First-principles data

the (11-20) BiTiSe2 surface (P-6m2) (3.5 Å film) was studied in DFT-HSE06, where its calculated bandgap equals 0.0 eV.
Within BEEF-vdW, the (010) Ru2Ag3LiO6 surface (C2/m) (13.3 Å film) is found to have a calculated bandgap of 0.0 eV. Experimentally, bulk Ru2Ag3LiO6 (C2/m) has a band gap of 0.1 eV (powder, optical conductivity).
Within DFT-HSE06, the (100) AlGaPd surface (I4mm) (6.7 Å film) is found to have a calculated bandgap of 0.0 eV.
Within DFT-HSE06, Ca4As2BrI (R-3m) is found to have a calculated bandgap of 2.3 eV.
Within DFT (LDA), the (001) K2NiF4-type dicalcium silicate surface (5.8 Å film) is found to have a calculated bandgap of 3.0 eV.
the (11-20) BiCdCsBr6 surface (P312) (14.5 Å film) was studied in DFT-HSE06, where its calculated bandgap equals 4.2 eV.
Within DFT-PBEsol, the (110) Au8Sb surface (I4/mmm) (12.6 Å film) is found to have a calculated bandgap of 0.0 eV.
Within HISS+SOC, a (110)-cut slab of InPtMg (about 11 Å thick, with Pb for the outermost In) is found to have a calculated bandgap of 0.0 eV.
The (11-20) surface of Ce2In (P63/mmc) (8.1 Å film) was studied in DFT-PBEsol, where its calculated bandgap equals 0.0 eV.
Within HSE12, the (001) Al2MnGe surface (Cmcm) (3.9 Å film) is found to have a calculated bandgap of 0.0 eV.
the (010) Al2Ga3P4Sb surface (Cm) (3.9 Å film) was studied in DFT-HSE06, where its calculated bandgap equals 2.5 eV.
the (100) Pt2Mo surface (Immm) (8.2 Å film) was studied in DFT-r2SCAN, where its calculated bandgap equals 0.0 eV.
Within r2SCAN+D3(BJ), Al3CuTi2 (P6_3/mmc) is found to have a calculated bandgap of 0.0 eV.
the (11-20) GaCaLiF6 surface (P312) (10.2 Å film) was studied in DFT-HSE06, where its calculated bandgap equals 7.6 eV.
Within DFT-HSE06, a (100) film of Sc5SbSe5 (about 12 Å thick (on the ordered crystal's own axes)) is found to have a calculated bandgap of 0.0 eV.
Within HSE12, the (100) Mo7W5 surface (C2/m) (20.0 Å film) is found to have a calculated bandgap of 0.0 eV.
Within DFT-HSE06, the (001) InLiSi2O6 pyroxene surface (5.1 Å film) is found to have a calculated bandgap of 2.9 eV.
The (100) surface of Ta2Si (I4/mcm) (15.3 Å film) was studied in DFT-HSE06, where its calculated bandgap equals 0.0 eV. Experimentally, bulk Ta2Si (I4/mcm) has a band gap of 0 eV (metallic, no gap).
Within optB88-vdW, Pd3Rh2 (R-3m) is found to have a calculated bandgap of 0.0 eV.
Within M08-SO, BiYO4 (I4_1/amd) is found to have a calculated bandgap of 5.5 eV.
Within HISS, PdTa5 (P4/mmm) is found to have a calculated bandgap of 0.0 eV.
Within HSEsol, Zn6HgCdTe3Se5 (Cm) is found to have a calculated bandgap of 1.0 eV.
Ca3SeC3 (P-6m2) was studied in r2SCAN+D3(BJ)-ATM, where its calculated bandgap equals 1.4 eV.
Within DFT-HSE06, Ca2PF (Pmmn) is found to have a calculated bandgap of 1.9 eV.